First-principles data

| compound | symmetry | functional | V/N [Å^3/atom] | experimental value |
|---|---|---|---|---|
| cubic perovskite LaScO3 | Pm-3m | PBEsol | 13.0 | LaScO3 (Pnma): volume = 13.31 Å³/atom (diffraction) |